We ran PET-OMat-S (machine-learned potential) on CGa2Mn2Y2 in C2/m, no. 12 and found that its Voigt–Reuss–Hill shear modulus is 52.35 GPa, its Young's modulus (Voigt–Reuss–Hill average) is 133.0 GPa, its Voigt-Reuss-Hill Poisson ratio ν_VRH is 0.271, its speed of sound (longitudinal, polycrystalline) is 5.183 km/s, its S-wave velocity of the polycrystalline material is 2.906 km/s and its Θ_D (elastic) is 375.9 K. When C2HgN2 in I-42d, no. 122 is calculated with HSE06+D3, the volume per atom is 21 A^3/atom. Experiment gives it a volume of 20.64 Å³/atom (diffraction). When fcc krypton in Fm-3m, no. 225 is calculated with rVV10, the volume per atom is 42 A^3/atom. When AsNiZn in F-43m, no. 216 is calculated with PET-OMat-S (machine-learned potential), the incompressibility is 110 GPa. We ran DFT (LDA) on CaCu2Sn2 in P4/nmm (remark: doubtful: it includes the strain energy of another functional's geometry) and found that its E_form is -0.3 eV atom⁻¹. When Al3Cd2FeGa3 in P-62m, no. 189 is calculated with DFT-r2SCAN, the computed energy gap is 0.0 eV. When GeSSnTe in R3m, no. 160 ([11-20]–[0001] shear strain: +1.8%) is calculated with DFT (LDA), the computed energy gap is 0.4 eV. We ran RPA@r²SCAN on cesium niobate (CsNbO3) in P4mm, no. 99 and found that its E_form is -2.6 eV atom⁻¹. We ran DFT-PBEsol on HgPbSeTe in P3m1, no. 156 and found that its E_form is -0.1 eV atom⁻¹. We ran DFT-r2SCAN on Ag2HgS2Se2Sn in Amm2, no. 38 (remark: doubtful: the gap is so narrow that the bands may be crossed or inverted) and found that its computed energy gap is 0.0 eV. When La2NiCuSi4 in Amm2 is calculated with DFT-HSE06, the computed energy gap is 0.0 eV. When silane (SiH4) in C2/c, no. 15 (P = 4 GPa) is calculated with HSE06+D3, the computed energy gap is 5.8 eV. When As2CaLaPd2 in P-3m1, no. 164 (-2.25% biaxial strain parallel to (0001)) is calculated with SevenNet-l3i5 (machine-learned potential), the volume per atom is 22 A^3/atom. When B2CaS6Y in R-3, no. 148 is calculated with SevenNet-0 (machine-learned potential), the elastic stiffness coefficient c44 is 14.35 GPa, the Voigt-Reuss-Hill Poisson ratio ν_VRH is 0.375, the speed of sound (longitudinal, polycrystalline) is 4.913 km/s, the S-wave velocity of the polycrystalline material is 2.197 km/s and the Θ_D (elastic) is 259.5 K. When Ge2N2O in Cmc21, no. 36 ([100]–[010] shear strain: +3.38%) is calculated with rMGGAC, the average electron effective mass is 0.33 mₑ. We ran OFR2 on MnRhPdGa in F-43m and found that its mean density of states in a window of roughly ±0.2 eV centred on E_F is 0.547 states/eV per atom, its average electron speed at the Fermi level is 4.392 10⁵ m/s, its spin polarisation in the vicinity of the Fermi level is -22.37 % and its highest spin magnetic moment among all atomic sites is 3.803 μB. We ran DFT-PBEsol on Al2S2Se in I41md, no. 109 and found that its computed minimum direct energy gap is 2.803 eV. When Hf4InNi4Sb2Tl in I-4, no. 82 is calculated with DFT-r2SCAN, the E_form is -0.6 eV atom⁻¹. When AsIn2P in R-3m, no. 166 is calculated with sX-LDA, the computed minimum direct energy gap is 0.513 eV. We ran DFT-HSE06 on AlKO6PbSn in R3, no. 146 and found that its E_form is -1.7 eV atom⁻¹. When Hf2Si3N5 in I4/mmm is calculated with SevenNet-0 (machine-learned potential) (remark: without LO-TO splitting), the highest-frequency Γ mode without LO–TO splitting is 1105 cm⁻¹. When InAl3N2As2 in Cm (at 3 GPa) is calculated with DFT-r2SCAN, the unit-cell parameter a is 12.62 angstrom, the b lattice parameter is 3.706 angstrom, the cell length c is 6.221 angstrom, the mass density is 4.696 g/cm3, the mean distance to the closest neighbouring atom is 2.052 angstrom and the minimum distance from In to its nearest neighbors is 2.191 angstrom. When As4Ga5N in Imm2, no. 44 is calculated with DFT-PBEsol, the volume per atom is 20 A^3/atom. When Al2Co3Fe in P4/mmm, no. 123 (+0.5% uniaxial strain parallel to [001]) is calculated with DFT-PBEsol, the computed energy gap is 0.0 eV. We ran DFT-PBEsol on CoMn3Ni4 in P4/mmm, no. 123 (under biaxial strain of +3% in the (001) plane, other dimensions fixed) and found that its mean density of states in a window of roughly ±0.2 eV centred on E_F is 1.391 states/eV per atom, its spin polarisation in the vicinity of the Fermi level is 14.50 %, its highest spin magnetic moment among all atomic sites is 2.125 μB and its average in-plane stress (tensile positive) is 10.70 GPa. We ran DFT-PBEsol on a 2D form of Mo2S2SeTe (+1.6% equibiaxial in-plane strain) (remark: doubtful) and found that its valence band maximum below the vacuum level is 5.7 eV. When O20P4V3W in P2, no. 3 is calculated with PBE+U, the volume per atom is 12 A^3/atom. When La2LiMgRu2Si4 in C222, no. 21 (+1.5% biaxial strain parallel to (001)) is calculated with SevenNet-l3i5 (machine-learned potential), the E_strained − E_unstrained is 3.318 meV per atom and the average in-plane stress (tensile positive) is 1.927 GPa. We ran DFT-HSE06 on C3GeSn8 in P3m1, no. 156 and found that its computed energy gap is 0.0 eV. We ran DFT-PBEsol on Ru3Co4Sn2 in P-3m1 (remark: not the ground state) and found that its mass density is 10.62 g/cm3, its mean distance to the closest neighbouring atom is 2.437 angstrom, its unit-cell parameter a is 4.231 angstrom, its cell length c is 7.832 angstrom and its mean bond length between the Ru site and its 14 nearest neighbours is 2.798 angstrom. When carbon ditelluride (CTe2) in Pbcn, no. 60 (+2.4% biaxial strain parallel to (001)) is calculated with DFT-r2SCAN, the computed minimum direct energy gap is 1.376 eV. When MgHg2Se3 in Cc is calculated with SevenNet-0 (machine-learned potential), the E_form is -0.5 eV atom⁻¹.